Calculated properties

According to PBE+D3(BJ), SSe8 in P1, no. 1 has a volume of 24.0 Å^3/atom.

At the PBE level, ZrGeSi4N8 in C2/m (remark: doubtful: it includes the strain energy of another functional's geometry) shows a GeSi2N4–ZrSi2N4 mixing energy (Imma endmembers as reference) of 30.29 meV per atom.

At the r2SCAN+rVV10 level, MoW2 in C2/m, no. 12 shows an average DOS within approximately ±0.2 eV of the Fermi level of 0.450 states/eV per atom.

At the PBE+D3(BJ) level, InGa3Sb4 in Amm2 shows a volume of 30.8 Å^3/atom.

According to PET-OMat-S (machine-learned potential), the (001) surface of pyrite-type palladium diarsenide (8.9-Å-thick slab) has a surface energy per unit area of 0.66 J/m².

According to r2SCAN+D3(BJ), a 2D form of scandium chloride in R-3, no. 148 (N = 2 layers) (remark: doubtful) has a harmonic mean of the directional hole effective masses of 1.267 mₑ.

At the LDA level, LaSe4Y3 in Pm-3m, no. 221 shows an average DOS within approximately ±0.4 eV of the Fermi level of 0.496 states/eV per atom.

According to TPSS, a substitutional As impurity at the Se site in ordered SnS1.5Se0.5 in Imm2, no. 44 (1 out of 4) (remark: doubtful) has a total spin magnetic moment of the cell of 0.333 Bohr magnetons and a highest spin magnetic moment among all atomic sites of 0.080 Bohr magnetons.

According to LDA, the (11-20) surface of MnBi in P63/mmc (6.2 Å film) has a highest spin magnetic moment among all atomic sites of 3.543 Bohr magnetons.

Measurements on MgGeO3 (R-3) find a volume of 9.67 Å³/atom (diffraction). According to rigid-ion Morse (force field), magnesium metagermanate ilmenite has a volume of 9.9 Å^3/atom.

At the PBEsol level, Ge3SiO8 in C2/m shows a polycrystalline shear modulus in the Voigt-Reuss-Hill approximation of 148.4 GPa and a polycrystalline Young's modulus (Hill) of 370.3 GPa.

According to RPBE, the (11-20) surface of ordered Hg0.5Zn0.5Te in R3m, no. 160 (4.4-Å-thick slab) has an ionization energy of 5.24 eV.